Computed values

When monoclinic Mg2SnCdSe4 (C2/m) (ε_biax = +0.75% in the (010) plane) is calculated with DFT-HSE06, the unit-cell edge length a is 13.49 Å, the b-axis lattice constant is 3.982 Å, the lattice parameter c is 6.959 Å, the ρ is 5.371 g/cc, the ⟨dNN⟩ is 2.790 Å and the distance from selenium to the closest atom in its first coordination shell is 2.743 Å.

We ran r2SCAN+rVV10 on monoclinic TaSn2PtS8 (P2/m) (ε_biax = +0.5% in the (001) plane) and found that its unit-cell edge length a is 6.232 Å, its b-axis lattice constant is 3.604 Å, its lattice parameter c is 11.55 Å, its ρ is 5.571 g/cc, its ⟨dNN⟩ is 2.498 Å and its distance from tin to the closest atom in its first coordination shell is 2.551 Å.

When orthorhombic MnPd3Ag4 (Immm) (magnetic moments reversed on every other (001) plane) is calculated with DFT-r2SCAN, the unit-cell edge length a is 4.083 Å, the b-axis lattice constant is 3.919 Å, the lattice parameter c is 16.07 Å, the ρ is 10.41 g/cc and the ⟨dNN⟩ is 2.781 Å.

We ran DFT-r2SCAN on orthorhombic LaZn4Ga2 (Cmmm) (at a pressure of 5 GPa) and found that its unit-cell edge length a is 4.161 Å, its b-axis lattice constant is 13.86 Å, its lattice parameter c is 4.132 Å, its ρ is 7.525 g/cc, its ⟨dNN⟩ is 2.591 Å and its distance from lanthanum to the closest atom in its first coordination shell is 3.182 Å.

When CsVSe2 (C2/c) (no spin) is calculated with DFT-PBEsol, the unit-cell edge length a is 7.561 Å, the b-axis lattice constant is 12.65 Å, the lattice parameter c is 5.728 Å, the ρ is 4.465 g/cc and the ⟨dNN⟩ is 2.672 Å.

When Cr5NiTe8 (P2/m) (-1.5% biaxial strain in the (001) plane) is calculated with DFT-PBEsol, the unit-cell edge length a is 6.643 Å, the b-axis lattice constant is 3.833 Å, the lattice parameter c is 11.93 Å, the ρ is 7.325 g/cc, the ⟨dNN⟩ is 2.652 Å and the distance from nickel to the closest atom in its first coordination shell is 2.628 Å.

We ran DFT-r2SCAN on ScHf2TaC4 (P2/m) and found that its unit-cell edge length a is 5.600 Å, its b-axis lattice constant is 3.244 Å, its lattice parameter c is 5.624 Å, its ρ is 10.86 g/cc, its ⟨dNN⟩ is 2.271 Å and its lattice angle β of the conventional cell is 109.2 °.

Experiment gives C6H8O4 (P1) a = 4.558, b = 4.747, c = 8.15 Å (293 K, X-ray diffraction, on the paper's own axes). When triclinic C6H8O4 (P1) is calculated with r2SCAN+D3(BJ) (remark: doubtful), the unit-cell edge length a is 4.410 Å and the b-axis lattice constant is 4.599 Å.